compound; space group; case; functional; remark; average volume per atom [A^3/atom]; experiment
MgAg₂SiSe₄; #121; -1.5% [001] uniaxial strain; PET-MAD-S 1.6 (machine-learned potential); -; 25; -
InGeSbTe₃; #156; -; DFT-r2SCAN; -; 30; -
Al₄NPAs₂; #6; -; DFT-PBEsol; -; 18; -
Zr₃TiNb₂N₆; #12; -; r2SCAN+D3(BJ); -; 11; -
CuGeSb; #198; -; DFT-r2SCAN; -; 20; -
chalcopyrite CuGaS₂; -; -; optB88-vdW; -; 19; volume = 18.72 Å³/atom (diffraction)
In₇Sb₂; #162; -; PET-OMat-S (machine-learned potential); -; 28; -
BeAu₂; #139; -; LAK; -; 15; -
ScPdSi; #187; -; vdW-DF3-opt1; -; 16; -
MgCa₂F₆; #162; -; DFT (LDA); -; 13; -
Hf₅ZrGa₃N₃; #8; -; GAM; -; 16; -
Li₃LuBr₆; #146; -; DFT-PBEsol; -; 25; -
C15 TiCr₂; -; -3% (001) biaxial strain; HSEsol; -; 12; unstrained TiCr2 (P63/mmc): volume = 14.05 Å³/atom (diffraction)
Sr3CaRh4Sn4; I4mm; -; r2SCAN+D3(BJ)-ATM; -; 25; -
Sr₃Ca₃Ga₄As₈; #5; -; r2SCAN+D3(BJ); -; 25; -
HgZn₄Te₅; #119; at 4 gigapascals; Stillinger-Weber (force field); -; 27; -
BaSrCa₄La₂Ni₂; #139; -; HISS; -; 38; -
VMoIrAu; #47; -; HSEsol; -; 14; -
CaLaS₂; #166; -; DFT-PBEsol; -; 23; -
N; #194; at 1.5 gigapascals; HSE06+D3; doubtful: two programs disagree under rVV10; 18; -
NiAs-type BaO; P63/mmc; +1% biaxial strain in the (10-10) plane; rigid-ion Morse (force field); -; 21; -
Na3AsSe4; I-43m; -; DFT-HSE06; -; 25; -
Cu₄SnSiS₆; #8; -2.4% (001) biaxial strain; r2SCAN+D3(BJ); -; 18; -
MnSn; #198; -; HISS; -; 22; -
Zn₅NiO₆; #12; -; r2SCAN+rVV10; -; 10; -
ScCuSe₂; #166; -; DFT-PBEsol; -; 24; -
FeB-type HfSi; -; -; PET-OMat-S (machine-learned potential); -; 17; volume = 16.97 Å³/atom (diffraction)
Ag₂ZnSiS₄; #82; -; PET-MAD-S 1.6 (machine-learned potential); -; 21; -
Cd2InPN4; Pmn21; -; DFT-r2SCAN; -; 13; -
Ca4NPTe; Cmcm; -; PET-OMat-S (machine-learned potential); -; 24; -
SrAuIn₂Ge; #107; +0.5% [110] uniaxial strain; PET-OMat-S (machine-learned potential); -; 25; -
Y2Sc2AlN5; R3m; -1% uniaxial strain along [1-100]; CAM-B3LYP+SOC; -; 12; -